Formula  Symmetry  System  experiment  Method  Remark  Result
ZrZnP  P-62m  -1.2% uniaxial strain along [0001]  -  PBEsol  -  density of states within about 0.2 eV of the Fermi level 0.584 states/eV per atom; energy relative to the unstrained cell 1.064 meV/atom; uniaxial stress, positive in tension -1.989 GPa
Sr2TiNbO6  P4/mmm  -  -  LDA  -  elastic constant C33 398.9 GPa; elastic constant C44 89.71 GPa
27R-SiC  -  [0001] axis strained uniaxially by +1.5%  -  MACE-MPA-0 (machine-learned potential)  -  energy relative to the unstrained cell 3.825 meV/atom; uniaxial stress, positive in tension 7.638 GPa
ordered Ga₀.₇₅Al₀.₂₅P  P4̄m2, No. 115  -  -  PBEsol  -  lowest optical phonon at the zone centre (negative if imaginary) 83.93 cm⁻¹
NbP  I4₁md, No. 109  [110] axis strained uniaxially by +0.8%  -  PET-OMAD-S (machine-learned potential)  -  energy relative to the unstrained cell 0.950 meV/atom; uniaxial stress, positive in tension 2.524 GPa
ordered In₀.₅Ga₀.₅Se  P3̄m1, No. 164  biaxial ε∥ = +2.4%, (0001) plane  -  PBE+D3(BJ)  -  lowest optical phonon at the zone centre (negative if imaginary) 19.86 cm⁻¹
MgGeO₃  R32, No. 155  8 GPa  MgGeO3 (phase not stated) at ambient pressure: refractive index 1.755 (at 589 nm, middle principal value)  PBE  -  lowest optical phonon at the zone centre (negative if imaginary) 217.8 cm⁻¹; mean electronic relative permittivity 3.753; long-wavelength refractive index (mean over directions) 1.937; birefringence (extraordinary less ordinary index) 0.037
HfSiO₄  Cmmm, No. 65  -  HfSiO4 (amorphous): band gap 6.0 eV  GW (G0W0 from PBE)  -  theoretical band gap 3.8 eV
Na₃As  P6₃/mmc, No. 194  with the lattice vectors of Na₃Sb  -  PBEsol  -  mean distance to the nearest neighbour 3.085 Å; mean distance from the As site to its 11 nearest neighbours 3.298 Å
CdSiCl₆  -  two-dimensional structure  -  SCAN  -  ionization energy 8.0 eV
MgScS₂I  I4̄m2, No. 119  with the lattice vectors of MgScSe₂I  -  GW (G0W0 from PBE)  -  theoretical smallest direct gap 3.420 eV
Cs₂Au₂Br₅Cl  Fmm2, No. 42  biaxial ε∥ = +3%, (001) plane  -  HSE06@PBE  -  theoretical smallest direct gap 1.552 eV
Nb₂Si₃C₅  R3m, No. 160  -  -  PBEsol  -  volume 12 Å³ per atom
ordered Hf₀.₇₅Zr₀.₂₅C  Cmmm, No. 65  [100] axis strained uniaxially by +3%  -  rev-vdW-DF2  -  density of states within about 0.2 eV of the Fermi level 0.140 states/eV per atom
ZrSe₃  -  two-dimensional structure, strained +1.6% along both in-plane axes  -  PBEsol  -  mean distance to the nearest neighbour 2.551 Å; height between the outermost atoms 6.081 Å; shortest distance from Zr to its first shell of neighbours 2.732 Å; longest distance from Zr to its first shell of neighbours 2.875 Å
Sr₂HfRuO₆  P4/mbm, No. 127  biaxial ε∥ = +2%, (001) plane  -  r²SCAN  -  strain normal to the (001) plane -1.114 %
Pb  Im3̄m, No. 229  -  -  PBEsol  -  density of states within about 0.2 eV of the Fermi level 0.575 states/eV per atom; mean Fermi velocity 13.41 10⁵ m/s
GeScSbSe₂Te₂  I4̄m2, No. 119  -  -  PBE  doubtful  density of states within about 0.2 eV of the Fermi level 0.156 states/eV per atom
PbZrO₃  Amm2, No. 38  biaxial ε∥ = -1.2%, (001) plane  -  PBE  -  energy relative to the unstrained cell 3.512 meV/atom; mean in-plane stress, positive in tension -3.086 GPa
GeSi2C2  R3m  -  -  rev-vdW-DF2  -  density of states within about 0.2 eV of the Fermi level 0.227 states/eV per atom
Cr2OSI2  Pmm2  -  -  TPSS  -  largest spin moment on one atom 3.003 μB
ordered Ga₀.₅Al₀.₅Sb  R3m, No. 160  biaxial ε∥ = +2%, (0001) plane  -  LDA  -  lowest optical phonon at the zone centre (negative if imaginary) 47.21 cm⁻¹
ordered Ge₀.₅Si₂.₅N₄  I4̄, No. 82  biaxial ε∥ = -2%, (110) plane  -  SevenNet-l3i5+D3(BJ) (machine-learned potential)  -  energy relative to the unstrained cell 13.48 meV/atom; mean in-plane stress, positive in tension -11.33 GPa
GeO2  P63/mmc  -  GeO2 (P42/mnm): volume 9.20 Å³/atom (diffraction)  rigid-ion Morse (force field)  -  volume 21 Å³ per atom